Simulation summary

## tetragonal MoCuAl₄ (P4/mmm)
MGGAC results
calculated energy gap: 0.00 eV

## rhombohedral CdZn₅Se₆ (R3m)
r2SCAN+rVV10 results
cell volume per atom: 23.4 Å³ per atom

## tetragonal CsKOsO₄ (I-4)
PBEsol results
G_VRH: 4.01 GPa
Hill-averaged Young's modulus: 11.08 GPa
elastic stiffness c11: 27.29 GPa
elastic stiffness c12: 11.76 GPa
elastic stiffness c13: 11.43 GPa

## monoclinic Ag₂CO₃, external pressure of 10 GPa
r2SCAN results
minimum optical phonon frequency ω_min at the Γ point (imaginary modes negative): 27.92 1/cm

## cubic AlTe (Fm-3m), +0.75% uniaxial deformation along [001]
PBEsol results
remark: without LO-TO splitting
highest optical phonon frequency at Γ: 156 1/cm

## rhombohedral Ga₄B₃As₇ (R3m)
r2SCAN results
electron band mass: 0.13 m_e

## tetragonal AuGaS₂ (I-42d)
BEEF-vdW results
enthalpy of formation: -0.39 eV/atom

## orthorhombic AuCu₃ (Pmmm)
LDA results
cell volume per atom: 12.5 Å³ per atom
observed: AuCu3 (Pm-3m): volume = 13.08 Å³/atom (diffraction)

## RhNiIn2 (P4/mmm)
PBEsol results
electronic density of states near the Fermi level (within about 0.4 eV): 0.570 states/eV per atom
largest normal-mode wavenumber at the simulation cell's Brillouin-zone center: 225.9 1/cm

## monoclinic Ba₂AgAuO₄ (C2/m)
PBE0+SOC results
cell volume per atom: 17.9 Å³ per atom

## tetragonal Sr₂CaBN₃ (P4/mmm)
HLE17 results
remark: doubtful
hole effective mass m_h* harmonically averaged over directions: 0.761 m_e

## HgSnSbBi (R3m)
r2SCAN results
enthalpy of formation: 0.12 eV/atom

## Ta2NbRu (P4/mmm), -2.25% biaxial strain in the (100) plane
HSEsol+SOC results
cell volume per atom: 15.8 Å³ per atom

## tetragonal Sc₂ZnGeN₄ (I-4), (110)-plane biaxial strain: +1.6%
r2SCAN results
minimum optical phonon frequency ω_min at the Γ point (imaginary modes negative): 172.3 1/cm
mean clamped-ion dielectric constant: 6.101
orientationally averaged refractive index in the long-wavelength limit: 2.470

## monoclinic AsFCl₂ (Cm), external pressure of 1.5 GPa
rVV10 results
minimum optical phonon frequency ω_min at the Γ point (imaginary modes negative): 82.89 1/cm

## trigonal SrYZn₂Si₂ (P-3m1)
r2SCAN results
phonon-limited basal-plane resistivity at 300 K: 35.66 uOhm cm
phonon resistivity ρ_ph parallel to c at T = 300 K: 334.7 uOhm cm
λ: 0.312
mean free path of electrons at 300 K: 5.630 nm

## tetragonal Cu₂HgTiS₄ (I-42m)
N12 results
remark: without LO-TO splitting
highest optical phonon frequency at Γ: 412 1/cm

## CoAl4 (I4/m)
RPA@r2SCAN results
enthalpy of formation: -0.13 eV/atom
observed: CoAl4 (phase not stated): formation enthalpy = -38.5 kcal/mol (298 K)

## trigonal Pt₃S₂Se₄ (P-3m1)
r2SCAN results
remark: doubtful: the gap is so narrow that the bands may be crossed or inverted
calculated smallest valence-to-conduction band gap at the same k-point: 0.639 eV

## rhombohedral NaRuF₆ (R-3), (0001)-plane biaxial strain: +0.5%
PET-OMat-S (machine-learned potential) results
remark: doubtful: it relaxed to a cell whose proportions differ from the given one's by over 8%; without LO-TO splitting
highest optical phonon frequency at Γ: 633 1/cm

## monoclinic ZnIn₂S₂Se₂ (C2)
HSE06 results
enthalpy of formation: -0.75 eV/atom

## Co2GaGe (Fm-3m)
PBEsol+DMFT results
maximum long-time d-shell magnetic moment in the paramagnetic phase: 0.352 μB
largest instantaneous d-shell magnetic moment: 1.375 μB
quasiparticle mass renormalization: 1.662

## orthorhombic CsAuCaTe₂ (Cmme)
HSE06 results
enthalpy of formation: -1.14 eV/atom

## Sb2Ga2AlN5 (R3m)
r2SCAN results
density: 5.446 g/cc
mean NN distance: 1.984 Å
a: 3.206 Å
lattice parameter c: 49.32 Å
average of the 4 shortest interatomic distances from the Sb site: 2.416 Å